Ac2PbAt2 (R-3m) / r2SCAN+rVV10 / distance to the next valence band: 0.00 eV
orthorhombic Co1 Ni2 (Pnma) / DFT-r2SCAN / shear modulus: 106 GPa / Young's modulus: 275 GPa / Poisson ratio: 0.29 / density: 9.22 g/cm³ / hydrostatic bulk modulus: 223 GPa / universal anisotropy index: 1.3
antiperovskite Mn3AgN (Pm-3m) / DFT-r2SCAN / volume: 13.0 Å³ per atom; vs expt.: volume 12.99 Å³/atom (diffraction)
YZnIn (P63mc) / DFT-r2SCAN / electrons per atom (filled shells, In 5p): 2.9 / band centre from the Fermi level (filled shells, In 5p): -2.19 eV
orthorhombic Au8 Ga1 Y2 (Immm) / DFT-r2SCAN / mean Bader charge (Y): 1.87 e / mean Bader charge (Au): -0.56 e / mean Bader charge (Ga): 0.77 e
tetragonal Au2 Mg2 Sb1 (P4/mbm) / DFT-r2SCAN / interband ε2 (0.5 eV): 86 / interband ε2 (0.75 eV): 67 / interband ε2 (1 eV): 35 / interband ε2 (1.25 eV): 24 / interband ε2 (1.5 eV): 17 / interband ε2 (2 eV): 28
La5YIn4 (P4/mmm) / DFT-r2SCAN / bulk modulus: 46 GPa
BaIrCu2 (R-3m) / DFT-r2SCAN / permittivity at 633 nm (ε1): 1.4 / permittivity at 633 nm (ε2): 17